Simulation summary

formula  space group  functional  result  expt.
CaGeI₄  P2₁/m  optB88-vdW  calculated minimum direct energy gap 2.54 eV  -
LiC5O4N2H3·H2O  P1  HSE06 hybrid DFT  calculated minimum direct energy gap 4.17 eV  -
LiNb(BO₃)₂  R3̄  HSE06 hybrid DFT  calculated minimum direct energy gap 4.93 eV  -
Rb₂TeI₂Cl₄  P1̄  HSE06 hybrid DFT  calculated minimum direct energy gap 2.87 eV  -
LiSrIrH6  F-43m  HSE06 hybrid DFT  calculated minimum direct energy gap 4.77 eV  -
K2Al2Si3O10  Fdd2  HSE06 hybrid DFT  calculated minimum direct energy gap 6.41 eV  -
Na₅CuO₂Te  P4/mmm  HSE06 hybrid DFT  calculated minimum direct energy gap 2.88 eV  -
Na₂ZnSe₂  Ibam  HSE06 hybrid DFT  calculated minimum direct energy gap 2.94 eV  band gap 2.9 eV (powder, diffuse reflectance)
K₂MnSbCl  P4/nmm  HSE06 hybrid DFT  calculated minimum direct energy gap 1.62 eV; bandgap calculated with spin–orbit coupling (SOC) 1.53 eV  -
Rb₂HfI₆  I4/m  HSE06 hybrid DFT  calculated minimum direct energy gap 3.20 eV  -
TiSnO₄  I4̄m2  HSE06 hybrid DFT  calculated minimum direct energy gap 4.33 eV  -
Tl₂PdCl₄  P4/mmm  HSE06 hybrid DFT  calculated minimum direct energy gap 2.84 eV  -
InGaS₂  P1̄  HSE06 hybrid DFT  calculated minimum direct energy gap 2.74 eV  -
RbHSeO3  P-1  HSE06 hybrid DFT  calculated minimum direct energy gap 5.96 eV  -
KScTe₂  R3̄m  HSE06 hybrid DFT  calculated minimum direct energy gap 2.24 eV; crystallographic density D_x 4.33 g/cc  -
CsTlSb2O4  C2  HSE06 hybrid DFT  calculated minimum direct energy gap 3.43 eV  -
Rb₂ZrF₆  P3̄m1  HSE06 hybrid DFT  calculated minimum direct energy gap 9.14 eV  -
K₃AgO  Pm3̄m  HSE06 hybrid DFT  calculated minimum direct energy gap 1.49 eV  -
YHfTaO₆  P2₁/c  HSE06 hybrid DFT  calculated minimum direct energy gap 6.09 eV; bandgap calculated with spin–orbit coupling (SOC) 6.02 eV; crystallographic density D_x 8.03 g/cc; energy above the convex hull of competing phases 31 meV per atom  -
Mg₉Se₈Br₂  R3̄m  r2SCAN+rVV10  calculated minimum direct energy gap 3.24 eV  -
Rb2GaBiH2  Imm2  r2SCAN+rVV10  calculated minimum direct energy gap 1.53 eV  -
Ba₂PI  R3̄m  HSE06 hybrid DFT  calculated minimum direct energy gap 1.98 eV  -
RbLuF₄  Cmcm  r2SCAN meta-GGA  calculated minimum direct energy gap 6.15 eV  -
Ag₂MgGeS₄  I4̄  r2SCAN meta-GGA  calculated minimum direct energy gap 1.67 eV  -
Cu2ThTe3  Cmcm  r2SCAN+rVV10  calculated minimum direct energy gap 0.49 eV  -
CsAsO₂  Ima2  r2SCAN+rVV10  calculated minimum direct energy gap 3.68 eV  -
matlockite-type CaBrF  -  HSE06 hybrid DFT  calculated minimum direct energy gap 6.49 eV  -
La3Ga5SnO14  P321  r2SCAN meta-GGA  calculated minimum direct energy gap 4.22 eV  band gap 4.6 eV (langasite family)
Rb₂TeBr₄  P4/mmm  HSE06 hybrid DFT  calculated minimum direct energy gap 2.01 eV  -
CuBeF4  Pnma  HSE06 hybrid DFT  calculated minimum direct energy gap 4.49 eV  -
BaSi4H2  P-3m1  HSE06+D3  calculated minimum direct energy gap 0.77 eV; crystallographic density D_x 3.16 g/cc  -
ZnNbCl₇  P1  r2SCAN+D4  calculated minimum direct energy gap 1.81 eV  -